DFT results

Formula	Space group	System	Theory	Remark	Result	expt.
4H-carborundum	P63mc	ε_biax = -3.6% in the (0001) plane	PBE	-	effective mass of electrons 0.35 m₀	unstrained SiC (4H, P63mc): electron mass 0.36 m_e (conductivity)
SrNbO3	Imma	-	PBE	doubtful: it includes the strain energy of another functional's geometry	ΔHf -2.75 eV atom⁻¹	-
Ca2 O6 Sc1 Ta1	Pmm2	same cell size and shape as ScPb2TaO6	PBE	-	average nearest-neighbour interatomic distance 2.037 Å; average Ca-site bond length (6 nearest neighbors) 2.560 Å	-
Al4 N5 Y1	Immm	-	PBE	-	ΔHf -1.09 eV atom⁻¹	-
Ge1 Ir1 Pd1	P63/mmc	-	MACE-MPA-0 (machine-learned potential)	-	elastic constant C11 216.0 GPa; elastic constant C12 306.6 GPa; elastic constant C13 153.7 GPa; elastic constant C33 349.6 GPa; elastic constant C44 43.36 GPa	-
ordered Mg0.75Cd0.25O	Pm-3m	ε_biax = -1% in the (111) plane	PBE	-	effective mass of electrons 0.26 m₀	-
WC-type NbN	P-6m2	+2% biaxial strain in the (0001) plane, other dimensions held	PBEsol	-	N(E) within ~0.2 eV of EF 0.129 states/eV per atom; energy relative to the unstrained structure 20.51 meV/atom; average in-plane normal stress (+ tensile, − compressive) 15.03 GPa	-
sobolevskite (PdBi)	P63/mmc	same cell size and shape as PdTe	PET-OMat-S (machine-learned potential)	without LO-TO splitting	highest optical phonon frequency at Γ 179 cm⁻¹	-
La2 Ni1 O6 Ti1	Fm-3m	-	PBEsol+U	-	net spin moment 0.20 μB/atom	-
Al2B4N5As	P3m1	-	PBE+D3(BJ)	-	N(E) within ~0.4 eV of EF 0.153 states/eV per atom	-
GeSi7	Cm	started as Cm	LDA	doubtful: it includes the strain energy of another functional's geometry	energy relative to the P1 phase -0.13 meV/atom	-
Hf3VO8	Amm2	-	MACE-MPA-0 (machine-learned potential)	-	lowest zone-centre optic mode frequency (negative when imaginary) -189.9 cm⁻¹	-
fluorite-type PtGa2	-	ε_biax = +0.8% in the (001) plane	r2SCAN	-	cell volume per atom 17.5 Å3/atom	unstrained PtGa2 (Fm-3m): volume 17.21 Å³/atom (diffraction)
2H delafossite copper(I) aluminate	-	ε_biax = -2.4% in the (0001) plane	PET-OMat-S (machine-learned potential)	without LO-TO splitting	highest optical phonon frequency at Γ 838 cm⁻¹	unstrained CuAlO2 (rhombohedral delafossite, R-3m): highest zone-centre phonon 767.2 cm⁻¹ (Raman spectroscopy)
K2WO4	C2/m	+1.6% biaxial strain in the (001) plane, other dimensions held	PET-OMAD-S (machine-learned potential)	-	lowest zone-centre optic mode frequency (negative when imaginary) 22.66 cm⁻¹	-
trigonal elemental selenium	P3121	-	PBE	-	mass per unit volume 4.425 g cm⁻³; average nearest-neighbour interatomic distance 2.404 Å; lattice constant c 5.048 Å; average Se-site bond length (2 nearest neighbors) 2.404 Å	density 4.81 g/cm³ (hexagonal chains, 298 K), a = 4.366, c = 4.954 Å (γ, A8, 298 K)